Task: estimate the GGA-PBEsol result for monoclinic P2 Sc2 Se3 Te3 in No. 6 (at p = 4 GPa).
Answer: calculated smallest direct gap 0.265 eV

Q: What does r²SCAN+D3(BJ) give for monoclinic C6H11F6N2P in No. 14 (at p = 2 GPa)?
A: The lowest optical phonon at the zone centre (negative if imaginary) is 41.91 cm⁻¹.

Task: estimate the SevenNet-l3i5 (machine-learned potential) result for tetragonal C1 Sn2 Y4 in No. 139.
Answer: volume 26.4 Å³ per atom

Q: What does r2SCAN meta-GGA give for tetragonal Hf1 Ir4 Ti1 Zn2 in No. 107?
A: The density is 15.77 g/cm³, the mean distance to the nearest neighbour is 2.664 Å, the lattice constant a is 6.216 Å and the lattice constant c is 12.28 Å.

Q: What does DFT-LDA give for trigonal Bi2 Ge1 Sb2 Te7 in No. 164?
A: The calculated band gap is 0.20 eV.

Task: estimate the r2SCAN meta-GGA result for AlNb2Mo in P4/mmm.
Answer: density 7.622 g/cm³, mean distance to the nearest neighbour 2.790 Å, lattice constant a 3.328 Å, lattice constant c 6.073 Å and shortest distance from Mo to another atom 2.780 Å

Q: What does rVV10 give for triclinic C54H58Si2 in No. 2 (remark: doubtful)?
A: The hole mass (harmonic mean over directions) is 1.626 m_e.

Q: What does MACE-MPA-0 (machine-learned potential) give for rhombohedral Al1 Co8 Nb2 Ta1 in No. 160?
A: The bulk modulus is 221 GPa.

Task: estimate the vdW-DF-cx result for a freestanding sheet of Ge1 Se1 Te1 (isotropic in-plane strain of +0.5%).
Answer: calculated band gap 0.00 eV

Q: What does PBEsol+DMFT give for tetragonal Ca1 Ge2 Ni1 Sn1 in No. 107?
A: The largest lasting moment of a d shell in the paramagnet is 0.030 μB, the largest instantaneous moment of a d shell is 0.956 μB and the mass enhancement of the quasiparticles is 1.063.

Task: estimate the r2SCAN meta-GGA result for orthorhombic Al2 As3 In3 Sb2 in No. 44 (biaxially strained by +1% in the (010) plane).
Answer: lattice constant a 4.362 Å, lattice constant b 4.310 Å, lattice constant c 30.86 Å, density 4.962 g/cm³, mean distance to the nearest neighbour 2.636 Å and shortest distance from As to its first shell of neighbours 2.531 Å

Q: What does LDA+U give for tetragonal Br1 Ca2 Cr1 O3 in No. 129 (remark: not the ground state)?
A: The calculated band gap is 1.64 eV.

Task: estimate the vdW-DF2 result for rhombohedral In2 S1 Te2 in No. 166.
Answer: density of states within about 0.2 eV of the Fermi level 0.461 states/eV per atom

Task: estimate the DFT-LDA result for trigonal La1 N2 O2 Si1 Y1 in No. 156.
Answer: hole mass (harmonic mean over directions) 1.711 m_e

Q: What does MACE-MPA-0 (machine-learned potential) give for cubic Ba2 C6 Ir1 in No. 225 (remark: without LO-TO splitting)?
A: The highest zone-center phonon frequency is 936 cm⁻¹.

Q: What does r²SCAN+D3(BJ) give for monoclinic C4H10F4GeS2 in No. 14 (at p = 3 GPa) (remark: doubtful: two programs disagree under rVV10)?
A: The mean electron effective mass is 1.91 electron masses.

Task: estimate the WC result for tetragonal Co1 Fe1 Mn1 Ni9 in No. 99 (remark: doubtful: it includes the strain energy of another functional's geometry).
Answer: formation energy -0.06 eV per atom

Task: estimate the r2SCAN meta-GGA result for Pt2AgS4 in P2/m.
Answer: mean electron effective mass 0.29 electron masses

Q: What does r²SCAN+D3(BJ) give for triclinic Nb1 Se1 Te1 in No. 1 (remark: doubtful: it includes the strain energy of another functional's geometry)?
A: The formation energy is -0.72 eV per atom.

Task: estimate the r2SCAN meta-GGA result for cubic Pt1 Si1 Ta1 in No. 216.
Answer: formation energy -0.36 eV per atom

Task: estimate the HSE06 hybrid DFT result for rhombohedral Ga1 Ir1 Mn1 Ru1 in No. 160.
Answer: net magnetic moment 0.00 μB per atom

Q: What does r²SCAN+D3(BJ) give for rhombohedral C2 F6 S2 Se6 Zn1 in No. 148 (at p = 6 GPa)?
A: The density of states within about 0.4 eV of the Fermi level is 0.089 states/eV per atom.

In the lab, NiSb2O6 (P42/mnm) at ambient pressure shows an ordered moment of 1.6 μB (for Ni, 1.5 K, neutron powder diffraction).
Task: estimate the GGA-PBEsol result for rosiaite-type NiSb2O6 in No. 162 (at p = 4.5 GPa).
Answer: largest spin moment on one atom 1.590 μB

Q: What does HSE06 hybrid DFT give for trigonal Ba1 Sn2 Te3 in No. 164 (ε_[0001] = +2.4%, uniaxial)?
A: The calculated band gap is 1.01 eV.